CuFe2GeC2O4F12 [Pmna] / r2SCAN+rVV10 / compression modulus 58 GPa
NiFe2SiO6 [P-1] / r2SCAN+U / formation energy with respect to competing phases 49 meV per atom
ordered Ga0.8Al0.2As [I-4] / a photovoltaic cell's simulation (drift-diffusion, with HSE06's gap and AMSET on r2SCAN's bands) / photovoltaic efficiency η in sunlight 19.5 % / FF under sunlight 81 % / short-circuit current density Jsc normalized to solar irradiance 254 mA/W / Voc under sunlight 0.94 V
InGaS3 [Cc] / r2SCAN+rVV10 / theoretical electronic band gap 1.74 eV [measured: InGaS3 (P61): band gap 2.73 eV (imaging spectroscopic ellipsometry)]
YFe3Si2 [P6/mmm], (21-32) surface / r2SCAN meta-GGA / work function φ 3.97 eV
Sc2MoN [P4/mmm] / r2SCAN meta-GGA / mass density 5.48 g/cm3 / formation energy with respect to competing phases 31 meV per atom / cohesive energy 5.69 eV atom⁻¹ / density of states at the Fermi energy 0.42 per eV per atom
CuNb2O6 [I4_1/amd] / r2SCAN meta-GGA / V/N 12.7 Å^3/atom [measured: CuNb2O6 (Pbcn): volume 11.26 Å³/atom (diffraction)]
Nb5Tc3O23 [R3] / r2SCAN meta-GGA / ΔEf -2.23 eV atom⁻¹
RbN [C2/m] / r2SCAN meta-GGA / ΔEf -0.14 eV atom⁻¹
BaMgAsF [R-3m] / r2SCAN+rVV10 / shear modulus 32 GPa / Young's modulus of elasticity 81 GPa
ScB3S6 [P-6c2] / r2SCAN+rVV10 / theoretical smallest direct gap 2.32 eV
Ti2N2S [P-3m1] / r2SCAN meta-GGA / mass density 4.28 g/cm3 / formation energy with respect to competing phases 54 meV per atom / cohesive energy 5.97 eV atom⁻¹ / density of states at the Fermi energy 0.03 per eV per atom